Within r2SCAN meta-GGA, MgHfRuRh (F-43m) is found to have a formation energy of -0.66 eV per atom. Within r2SCAN+U, K2AcPuO6 (P21/c) is found to have a formation energy of -2.66 eV per atom. HfZrTi2As2 (I4mm) was studied in r2SCAN meta-GGA, where its formation energy equals -1.04 eV per atom. Ce2Sn5 (Cmmm) was studied in r2SCAN meta-GGA, where its formation energy equals -0.60 eV per atom. Li2NiMn2O6 (Cmce) was studied in r2SCAN+U, where its formation energy equals -1.88 eV per atom. CrCoGe (P63/mmc) was studied in r2SCAN meta-GGA, where its formation energy equals -0.08 eV per atom. Fe5Co3 (C2/m) was studied in r2SCAN meta-GGA, where its formation energy equals -0.15 eV per atom. NiAuSb (F-43m) was studied in r2SCAN meta-GGA, where its formation energy equals -0.07 eV per atom. Within r2SCAN meta-GGA, K3AgNp2O9 (P-3m1) is found to have a formation energy of -2.27 eV per atom. Within r2SCAN meta-GGA, TiFeGe2 (Pbam) is found to have a formation energy of -0.35 eV per atom. Within r2SCAN meta-GGA, InNb(PO4)2(SO4) (Cc) is found to have a formation energy of -2.20 eV per atom. Nd2ScCrO6 (P21/c) was studied in r2SCAN+U, where its formation energy equals -3.51 eV per atom. Hf5Mn4In (P4/mmm) was studied in r2SCAN meta-GGA, where its formation energy equals -0.06 eV per atom. Within r2SCAN meta-GGA, SrNi4In6 (I-42m) is found to have a formation energy of -0.29 eV per atom. Within r2SCAN meta-GGA, silver(I) dichromate (P-1) is found to have a formation energy of -1.38 eV per atom. Measurements on it find a formation enthalpy of -1218 kJ/mol, or -1.148 eV/atom (298 K). Within r2SCAN meta-GGA, Mg2Au4Zn (C2/m) is found to have a formation energy of -0.36 eV per atom. Within r2SCAN meta-GGA, CaHf15O31 (P1) is found to have a formation energy of -3.72 eV per atom. CaCo2B2 (Fddd) was studied in r2SCAN meta-GGA, where its formation energy equals -0.31 eV per atom. RuP3O9 (P21/c) was studied in r2SCAN meta-GGA, where its formation energy equals -2.00 eV per atom. Within r2SCAN+U+rVV10, tungsten pentafluoride (C2/c) is found to have a formation energy of -2.68 eV per atom. Measurements on WF5 (C2/m) find a formation enthalpy of -1457 kJ/mol (alkaline hydrolysis calorimetry). yttrium fluoride (Cmcm) was studied in r2SCAN meta-GGA, where its formation energy equals -4.46 eV per atom. In experiments on YF3 (Pnma), the formation enthalpy is -1718 kJ/mol (at 298 K). Within r2SCAN meta-GGA, MgZn2Ga6 (C2/c) is found to have a formation energy of 0.03 eV per atom. CsBa2PuO6 (P21/c) was studied in r2SCAN+U, where its formation energy equals -2.71 eV per atom. Within r2SCAN+rVV10, Rb2CdI2Cl2 (I4/mmm) is found to have a formation energy of -1.65 eV per atom.